DFT results

Ge2TiSnO6 (R3m); MACE-MPA-0 (machine-learned potential); volume 13.4 Å³/atom
Mn3TeO6 (R-3); DFT (PBE) (remark: not the ground state); volume 12.5 Å³/atom; vs experimental value: volume 12.11 Å³/atom (293 K, diffraction)
cubic BaTiO3 (Pm-3m), +0.5% uniaxial strain along [110]; PET-OMAD-S+D3(BJ) (machine-learned potential); volume 12.3 Å³/atom; vs experimental value: unstrained BaTiO3 (Pm-3m): volume 12.89 Å³/atom (diffraction)
RuNiPt2 (P4/mmm); DFT (PBEsol); volume 13.5 Å³/atom